DFT results

MgZnO2 [P-4m2, No. 115] (ε_biax = -1% in the (001) plane) was studied in rigid-ion Morse (force field), where its energy difference ΔE with respect to the unstrained lattice equals 0.548 meV per atom and its mean in-plane stress (negative in compression) equals -0.760 GPa.
Within N12, La3NOSeS [Cm, No. 8] (remark: doubtful: it includes the strain energy of another functional's geometry) is found to have a formation enthalpy of -2.25 eV per atom.
Ti3VC2Si2 [P3m1] was studied in MS1, where its density of states N(E) averaged over approximately EF ± 0.2 eV equals 0.543 states/eV per atom.
Ruddlesden-Popper Ba2ZrO4 [I4/mmm] was studied in PET-OMAD-S (machine-learned potential), where its atomic volume equals 16.6 Å3/atom. As measured, it has a volume of 17.16 Å³/atom (diffraction).